Calculated properties

LDA run on Au2 Nb3 (space group I4/mmm), under biaxial strain of -2.4% in the (001) plane finished: average volume per atom = 16.7 Å³ per atom [observed: unstrained Au2 Nb3 (I4/mmm): volume 17.34 Å³/atom (diffraction)]
r2SCAN-L run on Pd1 V2 (space group P4/nmm), pressurized to 6 GPa finished: average volume per atom = 13.6 Å³ per atom